Simulation summary

[PET-OMat-S (machine-learned potential)] YIrP2 [I-4m2] (remark: without LO-TO splitting): highest-frequency Γ mode without LO–TO splitting = 361 1/cm
[r2SCAN+D3(BJ)-ATM] Zn2Sc3InO8 [R-3m] (remark: without LO-TO splitting): highest-frequency Γ mode without LO–TO splitting = 630 1/cm
[PBEsol] ordered AgIn0.5Ga0.5 [#123] (remark: without LO-TO splitting): highest-frequency Γ mode without LO–TO splitting = 146 1/cm
[HSE06] SrGa2O4 [#62] (remark: without LO-TO splitting): highest-frequency Γ mode without LO–TO splitting = 641 1/cm
[BEEF-vdW] CaLaInSn [#216] (remark: without LO-TO splitting): highest-frequency Γ mode without LO–TO splitting = 150 1/cm
[r2SCAN] ordered Zr0.75Ti0.25VGe [#107] (remark: without LO-TO splitting): highest-frequency Γ mode without LO–TO splitting = 313 1/cm
[PET-OMAD-S (machine-learned potential)] Zn3STe2 [#164] (remark: without LO-TO splitting): highest-frequency Γ mode without LO–TO splitting = 201 1/cm
[PET-OMat-S+D3(BJ) (machine-learned potential)] Cu2CaGeTe4 [#121], (100)-plane biaxial strain: -0.8% (remark: without LO-TO splitting): highest-frequency Γ mode without LO–TO splitting = 234 1/cm
[HSE12s] MgPdCuGa [F-43m] (remark: without LO-TO splitting): highest-frequency Γ mode without LO–TO splitting = 274 1/cm
[PET-OMat-S (machine-learned potential)] Mo2AlC MAX phase (remark: without LO-TO splitting): highest-frequency Γ mode without LO–TO splitting = 585 1/cm
[PBEsol] AgPbBi [#12] (remark: doubtful: the cells may differ in a second way, such as a distortion that only some of them made, so their differences needn't come from the stated change; without LO-TO splitting): highest-frequency Γ mode without LO–TO splitting = 115 1/cm
[optB88-vdW] KSnBrI2 [P21/m] (remark: without LO-TO splitting): highest-frequency Γ mode without LO–TO splitting = 186 1/cm
[PBEsol] Na2LiPb [F-43m] (remark: without LO-TO splitting): highest-frequency Γ mode without LO–TO splitting = 229 1/cm
[SevenNet-l3i5 (machine-learned potential)] Nb3WO8 [#221] (remark: without LO-TO splitting): highest-frequency Γ mode without LO–TO splitting = 560 1/cm
[rVV10] SnTe [#62] (remark: without LO-TO splitting): highest-frequency Γ mode without LO–TO splitting = 132 1/cm
[PET-MAD-S 1.6 (machine-learned potential)] CaLa2Zn [#99] (remark: without LO-TO splitting): highest-frequency Γ mode without LO–TO splitting = 152 1/cm
[r2SCAN] Ge6SSe4Te [P3m1] (remark: doubtful: it relaxed to a cell whose proportions differ from the given one's by over 8%; without LO-TO splitting): highest-frequency Γ mode without LO–TO splitting = 257 1/cm
[r2SCAN] GaB3As4 [#160], at 10 gigapascals (remark: without LO-TO splitting): highest-frequency Γ mode without LO–TO splitting = 733 1/cm
[PBEsol] Sn3PO4F3 [R3] (remark: without LO-TO splitting): highest-frequency Γ mode without LO–TO splitting = 1025 1/cm; vs expt.: highest zone-centre phonon = 1058 cm⁻¹ (powder, FTIR absorption in KBr)
[MACE-MPA-0 (machine-learned potential)] TaNbTi [#74], constrained to the TaNbMn lattice (remark: without LO-TO splitting): highest-frequency Γ mode without LO–TO splitting = 428 1/cm
[r2SCAN] ZrNiCuSi2 [#119], -2.4% uniaxial deformation along [100] (remark: without LO-TO splitting): highest-frequency Γ mode without LO–TO splitting = 510 1/cm
[MACE-MPA-0 (machine-learned potential)] TaNb2Cr2Mo [#65] (remark: without LO-TO splitting): highest-frequency Γ mode without LO–TO splitting = 247 1/cm
[r2SCAN] D022 TaAl3, (001)-plane biaxial strain: +1% (remark: without LO-TO splitting): highest-frequency Γ mode without LO–TO splitting = 354 1/cm
[r2SCAN] ordered Mg0.5Hg0.5SiAs2 [#82] (remark: without LO-TO splitting): highest-frequency Γ mode without LO–TO splitting = 388 1/cm
[r2SCAN] Si6GeC5 [#157] (remark: without LO-TO splitting): highest-frequency Γ mode without LO–TO splitting = 812 1/cm
[PBEsol] ordered Ga0.75Al0.25P0.5Sb0.5 [#38] (remark: without LO-TO splitting): highest-frequency Γ mode without LO–TO splitting = 401 1/cm
[optB88-vdW] Ca2Rh [#139] (remark: without LO-TO splitting): highest-frequency Γ mode without LO–TO splitting = 226 1/cm
[r2SCAN] InB4N5 [#44] (remark: without LO-TO splitting): highest-frequency Γ mode without LO–TO splitting = 1130 1/cm
[SevenNet-l3i5 (machine-learned potential)] ordered PdIn0.5Al0.5 [#123] (remark: without LO-TO splitting): highest-frequency Γ mode without LO–TO splitting = 279 1/cm
[r2SCAN] ScTaO4 [#14] (remark: without LO-TO splitting): highest-frequency Γ mode without LO–TO splitting = 865 1/cm
[r2SCAN] Ba2LuBiO6 [#225] (remark: doubtful: two programs disagree under PBEsol; without LO-TO splitting): highest-frequency Γ mode without LO–TO splitting = 706 1/cm
[HSE06] Sc2Co3Ir [#166] (remark: without LO-TO splitting): highest-frequency Γ mode without LO–TO splitting = 300 1/cm